Calculated properties

## Mg2Cd2S3Te (space group R3m)
vdW-DF-C09 results
remark: without LO-TO splitting
highest-frequency Γ mode without LO–TO splitting: 379 1/cm

## SrSbO3 (space group C2/m, No. 12)
r²SCAN results
remark: without LO-TO splitting
highest-frequency Γ mode without LO–TO splitting: 621 1/cm

## YTaS4 (space group P2/m)
HSE06+D3(BJ) results
remark: without LO-TO splitting
highest-frequency Γ mode without LO–TO splitting: 371 1/cm

## NaNCO (space group R3m, No. 160)
CHGNet 0.3.0 (machine-learned potential) results
remark: without LO-TO splitting
highest-frequency Γ mode without LO–TO splitting: 2184 1/cm

## SiH8 (space group I-4m2, No. 119), at a pressure of 1 GPa
rev-vdW-DF2 results
remark: without LO-TO splitting
highest-frequency Γ mode without LO–TO splitting: 4284 1/cm

## B6NAs5 (space group Pmm2, No. 25)
GFN1-xTB (tight binding) results
remark: without LO-TO splitting
highest-frequency Γ mode without LO–TO splitting: 819 1/cm

## Be3Mg2Se4Te (space group Imm2, No. 44)
MACE-MPA-0 (machine-learned potential) results
remark: without LO-TO splitting
highest-frequency Γ mode without LO–TO splitting: 531 1/cm

## Sc3GaO (space group C2/c)
GGA-PBEsol results
remark: without LO-TO splitting
highest-frequency Γ mode without LO–TO splitting: 496 1/cm

## GaP (space group R-3m, No. 166), under +4.5% shear between [11-20] and [1-100]
GGA-PBEsol results
remark: without LO-TO splitting
highest-frequency Γ mode without LO–TO splitting: 459 1/cm
expt.: unstrained GaP (F-43m): highest zone-centre phonon 366 cm⁻¹ (300 K, infrared reflectivity)

## Cu3Pt4 (space group I4/mmm, No. 139)
EAM (force field) results
remark: without LO-TO splitting
highest-frequency Γ mode without LO–TO splitting: 246 1/cm

## KBrI6 (space group R-3m, No. 166)
LDA results
remark: doubtful: it relaxed to a cell whose proportions differ from the given one's by over 8%; without LO-TO splitting
highest-frequency Γ mode without LO–TO splitting: 196 1/cm

## Hg2SnPb2Se5 (space group I4mm, No. 107)
PET-OMat-S (machine-learned potential) results
remark: without LO-TO splitting
highest-frequency Γ mode without LO–TO splitting: 151 1/cm

## C5H12Cl2N4OZn (space group P-1, No. 2)
PET-OMat-S+D3(BJ) (machine-learned potential) results
remark: without LO-TO splitting
highest-frequency Γ mode without LO–TO splitting: 3481 1/cm

## C24H15F6O8BiS8 (space group P-1, No. 2)
rVV10 results
remark: without LO-TO splitting
highest-frequency Γ mode without LO–TO splitting: 3133 1/cm

## Ni2Rh3Ba (space group P6/mmm, No. 191)
r²SCAN results
remark: without LO-TO splitting
highest-frequency Γ mode without LO–TO splitting: 260 1/cm

## Ag2CuPCl6 (space group R3, No. 146)
SevenNet-0+D3(BJ) (machine-learned potential) results
remark: without LO-TO splitting
highest-frequency Γ mode without LO–TO splitting: 479 1/cm